First-principles data

Experimentally, Ni3(AsO4)2 (Cmce) has a volume of 10.51 Å³/atom (diffraction). According to r2SCAN+U, orthorhombic nickel(II) arsenate has a volume of 10.5 Å³/atom.

According to DFT-r2SCAN, AgAl3As2Te2 (Fmm2) has a calculated band gap of 1.49 eV.

According to Boltzmann equation in r2SCAN, wurtz-stannite AgCd2GaS4 has a share of the lattice thermal conductivity that is tunnelling between modes at 300 K by the Boltzmann equation in r2SCAN of 5.19 %, a ratio of the best direction's lattice thermal conductivity to the worst's at 300 K by the Boltzmann equation in r2SCAN of 1.15, a lattice thermal conductivity in its worst direction at 300 K by the Boltzmann equation in r2SCAN of 1.84 W/(m K), a mean width of the phonons, as a share of their frequency, at 300 K by the Boltzmann equation in r2SCAN of 2.21 % and a mean lattice thermal conductivity at 300 K by the Boltzmann equation in r2SCAN of 1.98 W/(m K).

According to Boltzmann equation in r2SCAN, with Ga's mass set to 165, tetragonal Cu3GaS4 (I-42m) (temperature: 300, mass of: Ga, mass: 165.0) (remark: without scattering by electrons; metallic, and in good metals electrons carry most of the heat; the lattice part leaves out scattering by electrons, so may be too high) has a mean lattice thermal conductivity at 300 K by the Boltzmann equation in r2SCAN, with one element's mass changed of 17.04 W/(m K), a lattice thermal conductivity in its best direction at 300 K by the Boltzmann equation in r2SCAN, with one element's mass changed of 17.61 W/(m K), a lattice thermal conductivity in its worst direction at 300 K by the Boltzmann equation in r2SCAN, with one element's mass changed of 16.75 W/(m K), a ratio of the best direction's lattice thermal conductivity to the worst's at 300 K by the Boltzmann equation in r2SCAN, with one element's mass changed of 1.05, a mean lattice thermal conductivity with one isotope of each element at 300 K by the Boltzmann equation in r2SCAN, with one element's mass changed of 17.80 W/(m K) and a lattice thermal conductivity along a at 300 K by the Boltzmann equation in r2SCAN, with one element's mass changed of 16.75 W/(m K).

As measured, Cu2MnAl (Fm-3m) has a shear modulus of 50.9 GPa (300 K, Hill average of the elastic constants measured by Michelutti et al.) and a Young's modulus of 132.2 GPa (300 K, Hill average of the elastic constants measured by Michelutti et al.). At the DFT-r2SCAN level, Cu2MnAl Heusler alloy (Fm-3m) shows a shear modulus of 54 GPa and a Young's modulus of 142 GPa.

According to r2SCAN+rVV10, ZnGeAsP (I212121) has a lattice thermal conductivity along a at 300 K by the Boltzmann equation in r2SCAN of 22.84 W/(m K), a lattice thermal conductivity along b at 300 K by the Boltzmann equation in r2SCAN of 24.43 W/(m K), a lattice thermal conductivity along c at 300 K by the Boltzmann equation in r2SCAN of 22.35 W/(m K), a free path beyond which half of the heat is carried at 300 K by the Boltzmann equation in r2SCAN of 294.0 nm, a mean lattice thermal conductivity with one isotope of each element at 300 K by the Boltzmann equation in r2SCAN of 24.22 W/(m K) and a share of the heat-carrying phonons' scattering that is by four-phonon collisions at 300 K by the Boltzmann equation in r2SCAN of 7.9 %.

According to DFT-r2SCAN, trigonal Re2N (P-31m) has a density of 18.10 g/cm³, an energy above competing phases of 483 meV/atom, a cohesive energy of 6.23 eV/atom and a states at Fermi level of 0.48 per eV per atom.

According to r2SCAN, with a whole hole, Sc4NCl5 (C2/m) has a cross-section at the first peak of the N K edge with a whole hole of 1.992 Mb, a first peak of the N K edge with a whole hole of 398.57 eV, a first inflection of the N K edge with a whole hole of 398.1 eV and a tallest peak of the N K edge with a whole hole of 400.7 eV.

According to DFT-r2SCAN, the monoclinic Bi2MnScO6(101) surface (C2/c) has a surface energy of 0.89 J/m2.

According to anisotropic Eliashberg theory in PBEsol, trigonal ZrTi3As4 (P3m1) has a superconducting temperature by anisotropic Eliashberg theory of 0.0 K.

According to DFT-r2SCAN, tetragonal CdBeSe2 (I-42d) has a density of 5.23 g/cm³, an energy above competing phases of 28 meV/atom and a cohesive energy of 3.31 eV/atom.

According to DFT-r2SCAN, the tetragonal TaMo4(130) surface (I4/m) has a surface energy of 3.03 J/m2.